We ran r²SCAN+D3(BJ) on a neutral Cs interstitial in Cs4AuBr3 (Cmmm) (32-atom cell) and found that its total spin magnetic moment of the cell is 1 μB and its largest on-site spin moment is 0.047 μB.
Measurements on CdTe (F-43m) find a volume of 34.01 Å³/atom (diffraction). When CdTe (Pmmn, orthorhombic) is calculated with r²SCAN, the atomic volume is 38.2 Å³ per atom.
We ran r²SCAN-L on substitutional titanium on the silicon site in Zr2Si (I4/mcm, tetragonal) (1/8 substitution) and found that its average DOS within approximately ±0.4 eV of the Fermi level is 0.772 states/eV per atom.
We ran HISS on BaTeS3(001) (Pnma, orthorhombic) (5.5 Å slab) and found that its electron affinity χ is 2.32 eV.